First-principles data

| formula | space group | case | lab value | method | remark | result |
|---|---|---|---|---|---|---|
| Ti3MoN4 | R-3m | +3% biaxial strain in the (0001) plane | - | r2SCAN | - | atomic volume 10.0 Å³ per atom |
| C6H2F4O2 | P21/c | at 1 GPa | - | HSE06+D3 | - | calculated minimum direct band gap 4.347 eV |
| Pb3Ge5Se2Te6 | #8 | - | - | PET-OMat-S (machine-learned potential) | - | frequency of the lowest Γ-point optical mode (negative values denote imaginary frequencies) 20.46 cm⁻¹ |
| Tl2PdF5 | #123 | - | - | WC | - | N(E) within ~0.2 eV of EF 0.068 states/eV per atom |
| B4BiAsSb2 | Amm2 | +1.6% biaxial strain in the (001) plane | - | PET-OMat-S (machine-learned potential) | - | E_strain 5.489 meV atom⁻¹; average in-plane stress (tensile positive) 2.994 GPa |
| GaAlBi2 | Pmm2 | - | - | PET-OMAD-S (machine-learned potential) | - | bulk modulus B 41 GPa |
| tetragonal SrSnO3 | I4/mcm | - | - | AM05 | - | ΔEf -2.32 eV atom⁻¹ |
| RaSrCaFeS6 | F-43m | spins ferromagnetic | - | r2SCAN | - | N(E) within ~0.4 eV of EF 0.580 states/eV per atom; degree of spin polarisation around EF -44.21 %; largest local magnetic moment (spin contribution) 2.436 μ_B |
| PtCoO4 | #109 | spins ferromagnetic | - | PBEsol | doubtful | ΔEf -0.80 eV atom⁻¹ |
| Ba2ScBiHf2O9 | Cmmm | - | - | HSE06 | - | calculated bandgap energy 3.29 eV |
| RbTlZn2P2 | P-3m1 | - | - | PET-OMat-S (machine-learned potential) | - | ΔEf -0.26 eV atom⁻¹ |
| In2B2PAs3 | Cm | - | - | PET-OMAD-S (machine-learned potential) | without LO-TO splitting | highest Γ-point phonon frequency 604 cm⁻¹ |
| InS | Pnnm | +2.25% shear strain between [010] and [100] | - | MACE-MPA-0 (machine-learned potential) | - | E_strain 0.840 meV atom⁻¹; shearing stress (τ) 0.480 GPa |
| PdP2F12 | P-1 | - | - | r2SCAN+rVV10 | - | calculated minimum direct band gap 1.155 eV |
| PdNiFe2 | #129 | - | - | PET-OMat-S (machine-learned potential) | - | bulk modulus B 170 GPa |
| Hf5BiN4 | #12 | - | - | TM | - | N(E) within ~0.2 eV of EF 0.456 states/eV per atom |
| D022 Al3Ta | #139 | - | - | r2SCAN | - | Debye temperature from elastic constants 534.9 K |
| Ca2MgPt4Ge3 | P-4m2 | - | - | MS-B86bl | - | ΔEf -0.84 eV atom⁻¹ |
| CrNbHfN3 | #15 | - | - | PET-OMat-S (machine-learned potential) | - | atomic volume 10.6 Å³ per atom |
| CaTiO3 | P4/mbm | - | CaTiO3 (Pnma): volume 11.17 Å³/atom (diffraction) | HSE06 | - | atomic volume 11.2 Å³ per atom |
| Zn4Co5Ta | #123 | - | - | HSE06 | doubtful: the cell isn't fully relaxed | atomic volume 13.5 Å³ per atom |
| InRuS4 | #14 | - | - | r2SCAN | - | ΔEf -0.42 eV atom⁻¹ |
| IrCo7 | #123 | - | - | HSE12 | doubtful: the cell isn't fully relaxed | calculated bandgap energy 0.00 eV |
| LaKAs | #44 | at 6 GPa | - | r2SCAN+D3(BJ) | - | calculated bandgap energy 0.00 eV |
| RbCsBr2Cl4 | #166 | - | - | PET-MAD-S 1.6 (machine-learned potential) | - | G_VRH 6.35 GPa; Young's modulus (Voigt–Reuss–Hill average) 16.27 GPa; elastic stiffness constant C11 22.70 GPa; elastic stiffness constant C12 9.58 GPa; elastic stiffness constant C13 3.24 GPa; elastic stiffness constant C33 33.81 GPa |
| Co6Hf4CdMg3 | #6 | - | - | vdW-DF2 | - | ΔEf -0.15 eV atom⁻¹ |
| C32H34N2O2S2 | #2 | at 3 GPa | - | r2SCAN+D3(BJ) | - | frequency of the lowest Γ-point optical mode (negative values denote imaginary frequencies) 49.72 cm⁻¹ |
| IrMgRbCl6 | #149 | - | - | r2SCAN | doubtful | me* 5.59 m_0 |
| VTe2 | P63mc | at 0.5 GPa | - | PBEsol+DMFT | - | largest lasting magnetic moment of any d shell in the paramagnetic regime 0.897 μ_B; maximum short-time (τ = 0) d-shell moment 2.105 μ_B; quasiparticle mass enhancement factor m*/mb 1.844 |
| RuCu3Al3 | R3m | - | - | PET-OMat-S (machine-learned potential) | without LO-TO splitting | highest Γ-point phonon frequency 333 cm⁻¹ |
| SnCdK2I6 | #146 | - | - | LDA | - | calculated bandgap energy 1.14 eV |
| SnZr4Se6Te4 | #156 | - | - | SG4 | doubtful: it includes the strain energy of another functional's geometry | ΔEf -0.96 eV atom⁻¹ |